Ni₃Sb [Pm-3n, No. 223], Bi_Sb defect, 1 in 8
functional: PET-MAD-S 1.6 (machine-learned potential)
energy of substitution: 1.12 eV

HgCaGe [P4/nmm, No. 129]
functional: SG4
DOS within ~0.4 eV of EF: 0.322 states/eV per atom

Ca2GaAl2 [C2/m]
functional: PBEsol
DOS within ~0.4 eV of EF: 0.476 states/eV per atom

chalcopyrite SnCdSb₂(110), 18.4 Å film
functional: r²SCAN+SOC
theoretical smallest direct gap: 0.401 eV

Zn₃RuLa₂ [R-3m, No. 166], V_Zn× defect, 24-atom cell, from the pure elements
functional: r2SCAN
formation energy: 1.40 eV

AuSrSi [P-3m1, No. 164]
functional: r²SCAN+SOC
DOS within ~0.4 eV of EF: 0.538 states/eV per atom

Cu₂NiPd(11-20) [R-3m, No. 166], 7.8 Å film
functional: LDA
DOS within ~0.2 eV of EF: 1.018 states/eV per atom
near-EF spin polarization: -38.45 %
maximum spin magnetic moment on a single atom: 0.466 μB

HfZrNi4 [F-43m], neutral Hf-on-Zr antisite, 24-atom cell
functional: PBEsol
DOS within ~0.4 eV of EF: 0.872 states/eV per atom

GaS [R-3m, No. 166], Cd_Ga defect, 1 in 14
functional: rVV10
theoretical maximum gap around the Fermi energy: 0.780 eV
theoretical gap between the highest occupied and lowest unoccupied levels: 0.000 eV
experiment: GaS (3-layer polytype, R-3m): band gap 2.55 eV (film, room-temperature photoluminescence)

CuRhMg₂Ba₄ [P-6m2, No. 187], V_Mg× defect (next to 3 Rh), 32-atom cell
functional: r2SCAN
DOS within ~0.4 eV of EF: 0.774 states/eV per atom

W₂Ba₃O₉ [R-3c, No. 167], As_W defect, 1 in 4
functional: SCAN+rVV10
theoretical maximum gap around the Fermi energy: 3.714 eV
theoretical gap between the highest occupied and lowest unoccupied levels: 0.208 eV

InMg₆Ba₂(100) [C2/m, No. 12], 5.3 Å film
functional: optB88-vdW
DOS within ~0.2 eV of EF: 0.828 states/eV per atom

Hg₃Cd₃S₄Te₂ [P3m1, No. 156], Bi_Te defect (site 1 of 2), 1 in 6
functional: r²SCAN+D4
energy of substitution: 1.26 eV

PdRhY₂(110) [Fm-3m, No. 225], 9.7 Å film
functional: r²SCAN+SOC
E_vac − EF: 3.40 eV

Sc₂Se₃ [C2/c, No. 15], V_Se× defect (site 2 of 2), 30-atom cell, Se-rich
functional: PET-OMat-S (machine-learned potential)
formation energy: 3.27 eV

Fe₂MoB₄(001) [Immm, No. 71], 12.5 Å film
functional: PBEsol
surface energy per unit area: 2.74 J/m^2

BiAsSe [Pnma, No. 62], Sn_As defect, 1 in 8
functional: PBEsol
energy of substitution: 0.18 eV

Ge₃SnSi₄ [Cm, No. 8]
functional: r2SCAN
formation energy referenced to the I-42m phases of Ge₃Si₅ and Ge₃Sn₅: 31.86 meV/atom

Bi₃PtBa [P1, No. 1]
functional: r²SCAN+SOC
DOS within ~0.4 eV of EF: 0.497 states/eV per atom

Mo₂SeS₃ [Pm, No. 6]
functional: MACE-MPA-0+D3(BJ) (machine-learned potential)
volume per atom: 18.2 Å³ per atom

Pb₆SeTe₅ [Pmmm, No. 47], P_Te defect (site 3 of 3), 1 in 10
functional: r2SCAN
unit-cell parameter a: 4.501 Å
unit-cell edge length b: 6.431 Å
c: 13.78 Å
average of the 6 shortest interatomic distances from the doping site: 2.997 Å
change in cell volume per atom: -2.184 %

SnNi₈Sc₃ [Cm, No. 8], Sc_Ni× defect (site 2 of 4), 36-atom cell
functional: r2SCAN
DOS within ~0.4 eV of EF: 0.774 states/eV per atom

WSi7GeC7 [Cm], far pair
functional: PBEsol
DOS within ~0.4 eV of EF: 0.208 states/eV per atom

NaHF₂(001) [Pnnm, No. 58], 8.6 Å film
functional: HSE06
ionisation energy: 9.58 eV